According to r2SCAN meta-GGA, NiFe4Ti5 (P4/mmm) has a cell volume per atom of 13.1 Å^3/atom. At the r2SCAN meta-GGA level, SrAl2Se4O12 (P-1) shows a cell volume per atom of 13.3 Å^3/atom. According to r2SCAN+rVV10, ScSeAt (Pmmn) has a cell volume per atom of 32.2 Å^3/atom. At the r2SCAN+rVV10 level, Sr2YPaAs4 (P2/m) shows a cell volume per atom of 27.5 Å^3/atom. According to r2SCAN meta-GGA, Sr2Ni4Sn3Ge (P-4m2) has a cell volume per atom of 19.9 Å^3/atom. According to r2SCAN+rVV10, Bi2SnGa2 (I4/mmm) has a cell volume per atom of 25.8 Å^3/atom. At the r2SCAN+rVV10 level, C6H12BNO6 (C2221) shows a cell volume per atom of 8.6 Å^3/atom. Experimentally, it has a volume of 9.17 Å³/atom (293 K, diffraction). According to r2SCAN+rVV10, PbRbIBr2 (P4/mbm) has a cell volume per atom of 40.3 Å^3/atom. According to r2SCAN+rVV10, Cs5ClF4 (C2/m) has a cell volume per atom of 28.9 Å^3/atom. At the r2SCAN meta-GGA level, Sc2MgZr2 (P-3m1) shows a cell volume per atom of 24.1 Å^3/atom. According to r2SCAN+rVV10, Bi8Cu3La4 (P-4m2) has a cell volume per atom of 27.9 Å^3/atom. According to r2SCAN+U+rVV10, VTlK2Cl6 (P-1) has a cell volume per atom of 28.5 Å^3/atom. At the r2SCAN meta-GGA level, Ba3RhIn3 (C2/m) shows a cell volume per atom of 34.6 Å^3/atom. At the r2SCAN+rVV10 level, C13H9N3O4Se (P-1) shows a cell volume per atom of 10.2 Å^3/atom. At the r2SCAN meta-GGA level, EuSn3 (Pm-3m) shows a cell volume per atom of 26.9 Å^3/atom. According to r2SCAN+U+rVV10, FePbCs2Cl6 (Immm) has a cell volume per atom of 29.8 Å^3/atom. At the r2SCAN meta-GGA level, Mg6In5Bi (Immm) shows a cell volume per atom of 23.5 Å^3/atom. According to r2SCAN+rVV10, C10H14N2NiO6 (P21) has a cell volume per atom of 9.6 Å^3/atom. According to r2SCAN meta-GGA, CuMg14Y (P-6m2) has a cell volume per atom of 22.5 Å^3/atom. According to r2SCAN+rVV10, Ra4PoI5 (Immm) has a cell volume per atom of 51.3 Å^3/atom. At the r2SCAN+rVV10 level, C18H16O5 (P-1) shows a cell volume per atom of 9.0 Å^3/atom. At the r2SCAN+rVV10 level, Na2Zn3(SeO3)4·2H2O (C2/c) shows a cell volume per atom of 12.6 Å^3/atom. According to r2SCAN meta-GGA, ZnNa2SbH (P21/m) has a cell volume per atom of 22.1 Å^3/atom. At the r2SCAN+rVV10 level, NbS2Br2 (P-1) shows a cell volume per atom of 24.5 Å^3/atom.